Simulation summary

1. Ca2 Mg1 Zn3 in R-3m: vdW-DF3-opt1 density of states within about 0.2 eV of the Fermi level 0.614 states/eV per atom
2. Ba1 Mg1 Sc2 in Fm-3m: PBEsol density of states within about 0.2 eV of the Fermi level 2.153 states/eV per atom, mean Fermi velocity 1.578 10⁵ m/s, shear modulus (Hill average) 11.27 GPa, Young's modulus (Hill average) 30.16 GPa, elastic constant C11 34.20 GPa, elastic constant C12 29.47 GPa
3. C1 Ge4 Si1 in P3m1: vdW-DF3-opt2 density of states within about 0.2 eV of the Fermi level 0.088 states/eV per atom
4. As2 Cr1 Cu3 in P-4m2: LDA density of states within about 0.2 eV of the Fermi level 0.615 states/eV per atom, spin polarisation near the Fermi level 6.20 %, largest spin moment on one atom 0.610 μB
5. B1 Ru6 Ti2 in Fm-3m: PBEsol density of states within about 0.2 eV of the Fermi level 1.171 states/eV per atom, shear modulus (Hill average) 112.8 GPa, Young's modulus (Hill average) 297.4 GPa, elastic constant C11 400.6 GPa, elastic constant C12 208.2 GPa, elastic constant C44 125.5 GPa
6. La2 Ni1 Pt1 Zn4 in Amm2: MS0 density of states within about 0.2 eV of the Fermi level 0.450 states/eV per atom
7. Ru2 Ta1 W2 in I4/mmm: r2SCAN density of states within about 0.2 eV of the Fermi level 1.009 states/eV per atom, Drude plasma energy (mean over directions) 4.296 eV, Drude plasma energy (in the basal plane) 4.880 eV, Drude plasma energy (along c) 2.781 eV, resistivity times mean free path, ρλ (mean over directions) 9.889 10⁻¹⁶ Ω m², resistivity times mean free path, ρλ (in the basal plane) 7.875 10⁻¹⁶ Ω m²
8. Cu4 Hg1 in I4/m: r2SCAN density of states within about 0.2 eV of the Fermi level 0.273 states/eV per atom
9. RuGe in R-3m: PBEsol density of states within about 0.2 eV of the Fermi level 1.218 states/eV per atom, mean Fermi velocity 2.804 10⁵ m/s, Drude plasma energy (mean over directions) 5.034 eV, Drude plasma energy (in the basal plane) 5.388 eV, Drude plasma energy (along c) 4.238 eV, resistivity times mean free path, ρλ (mean over directions) 7.008 10⁻¹⁶ Ω m²
10. Au2 Ca1 In2 Mg1 in P-3m1, on the lattice of SrMgAu2In2: r2SCAN density of states within about 0.2 eV of the Fermi level 0.348 states/eV per atom
11. Ti4TaMo3Al2 in P4mm: PBEsol density of states within about 0.2 eV of the Fermi level 0.796 states/eV per atom, shear modulus (Hill average) 51.44 GPa, Young's modulus (Hill average) 139.2 GPa, elastic constant C11 246.9 GPa, elastic constant C12 130.3 GPa, elastic constant C13 109.3 GPa
12. Cd1 Cu1 La2 Si2 in P-6m2: PBEsol density of states within about 0.2 eV of the Fermi level 0.823 states/eV per atom, shear modulus (Hill average) 39.17 GPa, Young's modulus (Hill average) 100.8 GPa, elastic constant C11 157.6 GPa, elastic constant C12 56.56 GPa, elastic constant C13 59.57 GPa
13. Nb3Ta in Fm-3m: HSE06 density of states within about 0.2 eV of the Fermi level 1.159 states/eV per atom, mean Fermi velocity 6.506 10⁵ m/s
14. Sn2GeSi in Pmm2, -2.25% uniaxial strain along [010]: HSE06 density of states within about 0.2 eV of the Fermi level 0.019 states/eV per atom
15. RhPt2Sn in P4/mmm, -1.2% uniaxial strain along [110]: r2SCAN density of states within about 0.2 eV of the Fermi level 0.635 states/eV per atom, mean Fermi velocity 3.066 10⁵ m/s, energy relative to the unstrained cell 2.101 meV/atom, uniaxial stress, positive in tension -3.606 GPa
16. Ni1 Pt1 in R-3m: HSE06 density of states within about 0.2 eV of the Fermi level 0.290 states/eV per atom, spin polarisation near the Fermi level 1.49 %, largest spin moment on one atom 1.177 μB; vs lab value: Ni0.5Pt0.5 (alloy, Fm-3m): ordered moment 0.28 μB (for Ni, magnetic diffuse neutron scattering)